Simulation summary

## Pt2ZrHf [P4mm]
LDA results
cell volume per atom: 18.0 Å³/atom

## GaSiGe2C3N [Pm]
r²SCAN results
cell volume per atom: 11.4 Å³/atom

## Al3Ru4Mo [I4/mmm]
MACE-MPA-0 (machine-learned potential) results
cell volume per atom: 14.0 Å³/atom

## In4Au4Ag5Ni3 [P-43m]
GGA-PBEsol results
cell volume per atom: 16.4 Å³/atom

## Ag2BrCl3 [Pm]
rev-vdW-DF2 results
cell volume per atom: 24.9 Å³/atom

## V2Sr3O8 [R-3m]
HSE06 results
cell volume per atom: 14.2 Å³/atom
measured: volume = 14.10 Å³/atom (diffraction)

## Hg3Mg2SSe4 [Cm]
r²SCAN results
cell volume per atom: 27.5 Å³/atom

## NiHf3O [Cmcm]
r²SCAN results
cell volume per atom: 15.4 Å³/atom

## CrNbC2 [P4/mmm]
GGA-PBEsol results
cell volume per atom: 9.9 Å³/atom

## AgYSe2 [P-3m1]
GGA-PBEsol results
cell volume per atom: 22.9 Å³/atom

## CoIr2 [C2/m]
r²SCAN results
cell volume per atom: 13.3 Å³/atom

## CdZnMgS2Se [Cc]
r²SCAN results
cell volume per atom: 23.4 Å³/atom

## Al2W5Ti [P-4m2]
SevenNet-0 (machine-learned potential) results
cell volume per atom: 15.7 Å³/atom

## Nb4N5 [I4/m]
r²SCAN results
cell volume per atom: 11.3 Å³/atom
measured: volume = 11.28 Å³/atom (diffraction)

## BaMg2Bi2 [I4/mmm]
HSE06 results
cell volume per atom: 32.4 Å³/atom
measured: BaMg2Bi2 (P-3m1): volume = 33.63 Å³/atom (diffraction)

## Ag3AuSn2Ti2Te8 [C2]
r²SCAN results
cell volume per atom: 33.3 Å³/atom

## Co6NbTa6 [R-3m]
r²SCAN results
cell volume per atom: 14.1 Å³/atom

## AuPd2Ba [R-3m]
r²SCAN+SOC results
cell volume per atom: 24.6 Å³/atom

## zincblende BiIn
MACE-MPA-0 (machine-learned potential) results
cell volume per atom: 39.2 Å³/atom
measured: BiIn (P4/nmm): volume = 29.88 Å³/atom (diffraction)

## Nb6SeS [Pm-3]
GFN1-xTB (tight binding) results
cell volume per atom: 18.9 Å³/atom

## La5As4Bi [I4/mmm]
r²SCAN results
cell volume per atom: 31.2 Å³/atom

## BiIn2S4 [Imma]
GGA-PBEsol results
cell volume per atom: 25.5 Å³/atom

## Cs3KHf4Te8 [R3m]
r²SCAN results
cell volume per atom: 33.7 Å³/atom

## RbNaTlBi [R3m]
r²SCAN results
cell volume per atom: 39.0 Å³/atom